DFT results

rock-salt KF / DFT (r2SCAN) / modulus of rigidity: 18 GPa / modulus of elasticity in tension: 47 GPa; vs experiment: shear modulus 16.7 GPa (rock salt, 295 K, Hill average of single-crystal constants, ultrasonic pulse), Young's modulus 41 GPa
ZnThF6 (R-3m), (01-11) surface / DFT (r2SCAN) (remark: perhaps lowered by a distortion) / surface energy γ: 0.35 J m⁻²
SiSe2 (#122) / DFT (r2SCAN) / average volume per atom: 26.5 Å³ per atom; vs experiment: SiSe2 (Ibam): volume 28.25 Å³/atom (diffraction)
PbC2NH8I2Br (#1) / optB86b-vdW / average volume per atom: 16.9 Å³ per atom
Zn7HgCs28P14 (#148) / hybrid DFT (HSE06) / net magnetic moment μ: 0.00 Bohr magnetons per atom
Al2SiO5 (I41/amd) / DFT (r2SCAN) / computed smallest direct gap: 6.54 eV; vs experiment: Al2SiO5 (Pnma): band gap 9.1 eV (single crystal, XPS valence edge plus core-level electron energy loss onset)
AlCsSeS (#14) / DFT (r2SCAN) / modulus of rigidity: 8 GPa / modulus of elasticity in tension: 20 GPa
SiP3H (R3) / DFT (r2SCAN) (remark: without LO-TO splitting) / ω_max(Γ): 2226 1/cm
NaMo2O4 (P-1), temperature: 900, bands: hse06, carriers: electrons, doping: 19 / strained cells' stresses (r2SCAN) / longitudinal modulus M passed to AMSET: 182 GPa
Be4AsTe3 (I-42m) / r2SCAN+rVV10 / B_0: 64 GPa
BaOs2Si2 (I4/mmm) / DFT (r2SCAN) / B_0: 74 GPa
NOB2F7(210) surface (#1) / r2SCAN+rVV10 (remark: may be polar) / surface energy γ: 0.27 J m⁻²